DFT results

| compound | symmetry | case | functional | remark | result | experimental value |
|---|---|---|---|---|---|---|
| PbFCl-type LaSeF | P4/nmm | - | PBEsol | without LO-TO splitting | highest optical phonon frequency at Γ 290 cm-1 | - |
| monoclinic Ga2O3 | - | -2.4% (100) biaxial strain | PET-OMat-S (machine-learned potential) | - | atomic volume 10.8 Å³/atom | unstrained Ga2O3 (C2/m): volume 10.44 Å³/atom (273 K, diffraction) |
| K2YBiS4 | P2/m | +2.25% uniaxial strain along [100] | PBEsol | - | strain energy per atom 2.947 meV atom⁻¹; stress along the uniaxial loading direction (positive for tension) 1.639 GPa | - |
| antiperovskite Sc3InN | Pm-3m | -2.4% uniaxial strain along [110] | HISS | - | density of states within about 0.2 eV of the Fermi energy 0.406 states/eV per atom; strain energy per atom 7.721 meV atom⁻¹; stress along the uniaxial loading direction (positive for tension) -5.998 GPa | - |
| BaO2 | I41/amd | - | PBEsol | - | atomic volume 23.8 Å³/atom | BaO2 (I4/mmm): volume 16.33 Å³/atom (diffraction) |
| CaCrBr5Cl | P1 | - | PBEsol+DMFT | - | largest paramagnetic-state d-shell local moment at long times 3.154 μB; largest instantaneous d-shell magnetic moment 3.380 μB | - |
| Zr3Si5 | P-62m | - | HSE06 | - | atomic volume 16.6 Å³/atom | - |
| NiAsSe | Pmn21 | - | optPBE-vdW | - | atomic volume 17.9 Å³/atom | NiAsSe (P213): volume 16.66 Å³/atom (diffraction) |
| Li3NbV2Co3Al3 | Imm2 | - | PET-OMat-S+D3(BJ) (machine-learned potential) | - | B_0 149 GPa | - |
| AcSCl | F-43m | -0.5% (111) biaxial strain | r2SCAN | - | atomic volume 29.2 Å³/atom | - |
| Ag2VPO6 | C2/m | -1% (010) biaxial strain | LDA | - | theoretical electronic band gap 1.73 eV | - |
| MoNiCu2 | P4mm | - | HISS | - | lowest optical-branch frequency at the BZ center (negative for an imaginary mode) 128.8 cm-1 | - |
| CsRb2KS2 | P-4m2 | - | PBEsol | - | static ε_r 6.6 | - |
| CaLaAsTe | R3m | - | r2SCAN+D3(BJ) | - | E_f -1.85 eV atom⁻¹ | - |
| ZrTiW | Imma | - | PET-OMat-S (machine-learned potential) | - | Hill-averaged shear modulus G_H 32.21 GPa; Hill-averaged Young's modulus 89.75 GPa; VRH Poisson's ratio 0.393; polycrystalline P-wave velocity 4.383 km s⁻¹; speed of sound (shear waves, polycrystal) 1.839 km s⁻¹; Debye temperature from elastic constants 233.0 K | - |
| In4PAsBi2 | P-42m | in the In4PAsSb2 lattice | HSE06 | - | theoretical electronic band gap 0.00 eV | - |